Calculated properties

Formula, Symmetry, Case, Functional, Remark, Result, experimental value
orthorhombic Hf2Si3C5, Imm2, -, M06-SX, -, calculated band gap 0.00 eV, -
monoclinic GaIn3Te2S2, Cm, -, HSEsol, -, calculated band gap 1.20 eV, -
ScTiP2, R-3m, at 15 GPa, r2SCAN+D3(BJ), -, density of states within about 0.2 eV of the Fermi level 0.434 states/eV per atom; mean Fermi velocity 5.096 10⁵ m/s, -
orthorhombic AgCu3Cs4, Pmm2, -, r2SCAN, -, formation energy 0.28 eV/atom, -
Pt5Sn2, P4/mmm, -, M06-SX, -, calculated band gap 0.00 eV, -
hexagonal ZnPd2Hf, P63/mmc, -, PBEsol, -, formation energy -0.65 eV/atom, -
CuBi2ReO6, C2/m, -, optB88-vdW, doubtful: it includes the strain energy of another functional's geometry, formation energy -1.31 eV/atom, -
tetragonal RuHfZr, I4mm, -, PBEsol, -, calculated band gap 0.00 eV, -
MgScZr2N, P4/mmm, -, PET-MAD-S 1.6 (machine-learned potential), -, bulk modulus 122 GPa, -
monoclinic RhNaRb2I4Br2, C2/m, -, TASK, doubtful, electron effective mass 1.20 m_e, -
monoclinic Al2Cu2SeSTe2, C2, -, PBE0, -, volume 23.6 Å³/atom, -
trigonal Na2CsI3, P-3m1, -, LDA, -, hole mass (harmonic mean over directions) 0.720 m_e; shear modulus (Hill average) 8.73 GPa; Young's modulus (Hill average) 22.90 GPa; elastic constant C11 28.32 GPa; elastic constant C12 12.10 GPa, -
tetragonal CuPtW, P4/nmm, -2% isotropic strain within the (110) plane, HSE06, -, "density of states within about 0.2 eV of the Fermi level 0.326 states/eV per atom; energy relative to the unstrained cell 10.36 meV/atom; mean in-plane stress, positive in tension -5.917 GPa", -
tetragonal Al4RhSrSi2, P4/mmm, -, HSE06, -, density of states within about 0.2 eV of the Fermi level 0.175 states/eV per atom, -
tetragonal SnW2P, P4mm, -, PET-OMAD-S (machine-learned potential), -, volume 16.5 Å³/atom, -
tetragonal AlPt5P, P4/mmm, -, OFR2, -, formation energy -0.61 eV/atom, -
trigonal Re3TiS5Te3, P3m1, -, HSE06+D3(BJ), -, density of states within about 0.4 eV of the Fermi level 0.531 states/eV per atom, -
tetragonal In2LiNaSe4, I-4, in the unit cell of NaLiGa2Se4, DD-RSH-CAM, -, calculated band gap 3.25 eV, -
cubic AlY3, Pm-3m, -, PBEsol, -, bulk modulus 53 GPa, -
tetragonal Pd2Au3, I4/mmm, -, PET-OMAD-S (machine-learned potential), -, elastic constant C44 65.77 GPa; Poisson's ratio (Hill average) 0.402; longitudinal speed of sound in a polycrystal 3.656 km/s; transverse speed of sound in a polycrystal 1.482 km/s; elastic Debye temperature 198.6 K, -
SrCaLa2Cu, P4/mmm, -, HSE06, -, volume 39.8 Å³/atom, -
triclinic GaLa3Sc4O12, P-1, -, r2SCAN, -, formation energy -3.37 eV/atom, -
tetragonal B2NP, P-4m2, external pressure of 4 GPa, r2SCAN, -, volume 8.5 Å³/atom, -
hexagonal AuSrSb, P-6m2, -, r2SCAN, without LO-TO splitting, highest zone-center phonon 149 cm-1, -
trigonal RuHfI6, P-31m, -0.75% isotropic strain within the (0001) plane, LDA+SOC, -, calculated smallest direct gap 1.009 eV, -
tetragonal CdZnMg2S4, I-4, -, EV93, -, electron effective mass 0.28 m_e, -
monoclinic BiSrBS4, C2/m, +1.2% isotropic strain within the (100) plane, MACE-MPA-0 (machine-learned potential), -, "energy relative to the unstrained cell 1.311 meV/atom; mean in-plane stress, positive in tension 0.708 GPa", -
rhombohedral magnesium telluride, R3m, external pressure of 1.5 GPa, LDA, -, volume 31.2 Å³/atom, MgTe (P63mc) at ambient pressure: volume = 32.42 Å³/atom (diffraction)
AgCNS, C2/c, +1.5% shear strain between [010] and [100], r2SCAN, doubtful: it relaxed to a cell whose proportions differ from the given one's by over 8%, lowest optical phonon at the zone centre (negative if imaginary) 23.24 cm⁻¹; mean electronic relative permittivity 4.405; long-wavelength refractive index (mean over directions) 2.099, -
orthorhombic BeHF, I212121, -2% isotropic strain within the (100) plane, rVV10, -, calculated smallest direct gap 6.495 eV, -
trigonal V2TiTa2N5, P3m1, -, HSE06, -, density of states within about 0.2 eV of the Fermi level 0.202 states/eV per atom, -
trigonal Au2LaSrP2, P-3m1, -, optB88-vdW, -, density of states within about 0.2 eV of the Fermi level 0.373 states/eV per atom, -